DFT-PBEsol run on L12 LuPt3 (Pm-3m) finished: bulk resistivity at room temperature = 14 μΩ cm
PBE+D3(BJ) run on 2H-SnS2 (P-3m1), -1.5% biaxial strain in the (0001) plane finished: conduction-band effective mass = 0.38 m_0
CHGNet 0.3.0+D3(BJ) (machine-learned potential) run on SrMg2N2 (P-3m1) finished: minimum optical phonon frequency ω_min at the Γ point (imaginary modes negative) = 126.0 cm^-1
DFT-r2SCAN run on WMoC2 (Imm2) finished: volume = 10 Å³ per atom
DFT-PBE run on CuBr (copper monobromide) (P63mc) finished: conduction-band effective mass = 0.13 m_0; vs observed: CuBr (zinc blende, F-43m): electron mass 0.21 m_e
PET-MAD-S 1.6 (machine-learned potential) run on MgZn2O3 (I-4m2) finished: volume = 12 Å³ per atom
DFT-PBEsol run on PtCoNiAl3 (P4mm) finished: in-plane ρλ product = 11.81 10⁻¹⁶ Ω m², product of resistivity and electron mean free path along the c direction = 12.46 10⁻¹⁶ Ω m², VRH Poisson's ratio = 0.326, longitudinal sound velocity vl (polycrystalline) = 5.758 km s⁻¹, isotropic aggregate VS = 2.929 km s⁻¹, Debye temperature derived from elastic moduli = 421.9 K
DFT-PBEsol run on Mo (Im-3m), +1.6% biaxial strain in the (001) plane finished: density of states N(E) averaged over approximately EF ± 0.2 eV = 0.632 states/eV per atom, ⟨vF⟩ = 7.784 10⁵ m/s, Drude plasma energy ħω_p averaged over directions = 8.575 eV, in-plane Drude plasma frequency = 8.519 eV, Drude ħω_p (c-axis component) = 8.684 eV, orientation-averaged ρλ product = 6.054 10⁻¹⁶ Ω m²; vs observed: Mo (Im-3m): product of resistivity and mean free path 6.2 10⁻¹⁶ Ω m² (film, 295 K, by Fuchs' model, Fuchs-Sondheimer fit of resistivity against thickness); unstrained Mo (Im-3m): plasma energy 7.2 eV (295 K, Drude fit), plasma energy 7.5 eV